Calculated properties

Q: What does PBEsol give for CoB (Pnma) (-3.6% strain applied along the [100] axis)?
A: The lattice constant a is 4.912 Å, the lattice constant b is 3.094 Å, the lattice constant c is 3.930 Å, the density is 7.758 g/cm³, the mean distance to the nearest neighbour is 1.953 Å and the shortest distance from B to its first shell of neighbours is 1.871 Å.
When CoB (Pnma) is measured, a = 5.243, b = 3.037, c = 3.948 Å (diffraction, on the paper's own axes). When unstrained CoB (Pnma) is measured, the density is 7.323 g/cm³ (X-ray).

Task: estimate the PBEsol result for Cs<sub>2</sub>Pt<sub>3</sub>S<sub>2</sub>Se<sub>2</sub> (Fmm2) (+2% (001) biaxial strain).
Answer: lattice constant a 6.639 Å, lattice constant b 11.32 Å, lattice constant c 13.40 Å, density 7.078 g/cm³, mean distance to the nearest neighbour 2.687 Å and shortest distance from Pt to its first shell of neighbours 2.357 Å

Task: estimate the PBE result for Co<sub>4</sub>Al<sub>3</sub>Si (R3) (-0.8% (0001) biaxial strain).
Answer: lattice constant a 6.452 Å, lattice constant c 7.824 Å, density 6.088 g/cm³, mean distance to the nearest neighbour 2.344 Å, shortest distance from Al to its first shell of neighbours 2.372 Å and longest distance from Al to its first shell of neighbours 2.834 Å

Q: What does LDA give for SrHfMn2Ga10 (Pmmm)?
A: The lattice constant a is 4.135 Å, the lattice constant b is 6.729 Å, the lattice constant c is 8.296 Å, the density is 7.721 g/cm³, the mean distance to the nearest neighbour is 2.546 Å and the shortest distance from Mn to its first shell of neighbours is 2.409 Å.

Q: What does r2SCAN give for V<sub>4</sub>CN<sub>3</sub> (P3m1) (under 1.5 GPa)?
A: The lattice constant a is 3.030 Å, the lattice constant c is 10.80 Å, the density is 4.984 g/cm³, the mean distance to the nearest neighbour is 1.880 Å, the shortest distance from C to its first shell of neighbours is 1.902 Å and the longest distance from C to its first shell of neighbours is 1.928 Å.

Q: What does PBE give for KAgSeO<sub>6</sub> (P312) (under 12 GPa) (remark: doubtful)?
A: The lattice constant a is 5.015 Å, the lattice constant c is 5.264 Å and the mean distance from the Ag site to its 6 nearest neighbours is 1.999 Å.

Task: estimate the PBEsol result for MnFeNi2 (Pmm2).
Answer: lattice constant a 2.444 Å, lattice constant b 7.113 Å, lattice constant c 7.337 Å, density 8.911 g/cm³, mean distance to the nearest neighbour 2.428 Å and shortest distance from Fe to its first shell of neighbours 2.434 Å

Task: estimate the PBEsol result for BiNiO<sub>3</sub> (R3c).
Answer: lattice constant a 5.424 Å, lattice constant c 13.07 Å, density 9.444 g/cm³, mean distance to the nearest neighbour 2.021 Å, shortest distance from Bi to its first shell of neighbours 2.368 Å and longest distance from Bi to its first shell of neighbours 2.392 Å

Q: What does PBE+U give for Mg<sub>8</sub>CoNiO<sub>10</sub> (P1)?
A: The lattice constant a is 3.305 Å, the lattice constant b is 3.319 Å and the lattice constant c is 25.48 Å.

Task: estimate the r2SCAN result for InAg<sub>3</sub>O<sub>2</sub> (Cmme).
Answer: lattice constant a 6.181 Å, lattice constant b 8.019 Å, lattice constant c 8.958 Å, density 7.037 g/cm³, mean distance to the nearest neighbour 2.110 Å and shortest distance from Ag to its first shell of neighbours 2.067 Å

Task: estimate the PBE+D3(BJ) result for In3GaSe4 (P3m1).
Answer: lattice constant a 3.967 Å, lattice constant c 16.45 Å, density 5.410 g/cm³ and mean distance to the nearest neighbour 2.617 Å

Task: estimate the PBEsol result for Gd2Mo2O7 (Fd-3m).
Answer: lattice constant a 10.29 Å, density 7.537 g/cm³ and mean distance to the nearest neighbour 2.076 Å
Experiment gives it a = 10.366 Å (cubic pyrochlore, powder, 300 K, X-ray diffraction).

Task: estimate the PBE result for ZrSiC2 (P3m1).
Answer: lattice constant a 3.326 Å, lattice constant c 11.24 Å, density 4.419 g/cm³ and mean distance to the nearest neighbour 2.000 Å

Task: estimate the PBEsol result for tetragonal SnF<sub>2</sub> (-1% (001) biaxial strain).
Answer: lattice constant a 5.000 Å, lattice constant c 8.229 Å, density 5.059 g/cm³, mean distance to the nearest neighbour 2.128 Å, shortest distance from Sn to its first shell of neighbours 2.128 Å and longest distance from Sn to its first shell of neighbours 2.316 Å
Experiment gives unstrained SnF2 (C2/c) a density of 4.85 g/cm³ (293 K).

Q: What does PBE give for K2NiF4-type Sr<sub>2</sub>RuO<sub>4</sub> (-1.6% (001) biaxial strain)?
A: The lattice constant a is 3.820 Å, the lattice constant c is 13.05 Å, the density is 5.935 g/cm³, the mean distance to the nearest neighbour is 2.129 Å, the shortest distance from Ru to its first shell of neighbours is 1.910 Å and the longest distance from Ru to its first shell of neighbours is 2.116 Å.
Experimentally, unstrained Sr2RuO4 (K2NiF4 type, I4/mmm) has a = 3.87, c = 12.74 Å and a density of 5.911 g/cm³.

Task: estimate the r2SCAN result for Zr<sub>3</sub>GeO<sub>8</sub> (Pmmm) (+2% strain applied along the [010] axis).
Answer: lattice constant a 3.150 Å, lattice constant b 6.849 Å, lattice constant c 6.817 Å, density 5.356 g/cm³, mean distance to the nearest neighbour 2.036 Å and shortest distance from Zr to its first shell of neighbours 2.065 Å

Q: What does PBE give for Mn<sub>6</sub>IrPd (P-6m2) (+1.6% strain applied along the [0001] axis)?
A: The lattice constant a is 5.176 Å, the lattice constant c is 4.094 Å, the density is 10.98 g/cm³, the mean distance to the nearest neighbour is 2.427 Å, the shortest distance from Ir to its first shell of neighbours is 2.591 Å and the longest distance from Ir to its first shell of neighbours is 2.608 Å.

Q: What does LDA give for InAl<sub>3</sub>C<sub>3</sub> (P-6m2) (+0.5% strain applied along the [0001] axis)?
A: The lattice constant a is 3.374 Å, the lattice constant c is 9.400 Å, the density is 4.153 g/cm³, the mean distance to the nearest neighbour is 2.002 Å, the shortest distance from C to its first shell of neighbours is 1.948 Å and the longest distance from C to its first shell of neighbours is 2.125 Å.

Q: What does PBE give for Ta<sub>3</sub>Nb<sub>2</sub>VN<sub>6</sub> (P-6) (-0.5% strain applied along the [0001] axis)?
A: The lattice constant a is 5.199 Å, the lattice constant c is 5.731 Å, the density is 10.69 g/cm³, the mean distance to the nearest neighbour is 2.075 Å, the shortest distance from N to its first shell of neighbours is 2.038 Å and the longest distance from N to its first shell of neighbours is 2.172 Å.

Q: What does PBE give for Ta3Nb3As2P4 (Cm)?
A: The lattice constant a is 12.02 Å, the lattice constant b is 3.363 Å, the lattice constant c is 10.21 Å, the density is 9.190 g/cm³, the mean distance to the nearest neighbour is 2.552 Å and the β of the conventional cell is 106.5 °.

Q: What does PBE give for Hf<sub>9</sub>WCr<sub>3</sub>As (P6<sub>3</sub>/mmc)?
A: The lattice constant a is 8.614 Å and the lattice constant c is 8.394 Å.

Task: estimate the PBE result for LiC (Immm) (+2% (001) biaxial strain).
Answer: lattice constant a 3.701 Å, lattice constant b 4.927 Å, lattice constant c 5.337 Å, density 1.294 g/cm³, mean distance to the nearest neighbour 1.745 Å and shortest distance from C to its first shell of neighbours 1.260 Å
Experimentally, LiC (Immm) has a = 3.656, b = 4.834, c = 5.442 Å (single crystal, powder X-ray diffraction, on the paper's own axes). Experimentally, unstrained LiC (orthorhombic, Immm) has a density of 1.3 g/cm³.

Q: What does LDA give for Ag<sub>2</sub>In<sub>2</sub>PF (P4mm) (under 10 GPa)?
A: The lattice constant a is 3.935 Å, the lattice constant c is 6.351 Å, the density is 8.363 g/cm³ and the mean distance to the nearest neighbour is 2.415 Å.

Q: What does PBE give for LiAuCu (Imma)?
A: The lattice constant a is 4.919 Å, the lattice constant b is 5.512 Å, the lattice constant c is 7.257 Å, the density is 9.028 g/cm³ and the mean distance to the nearest neighbour is 2.669 Å.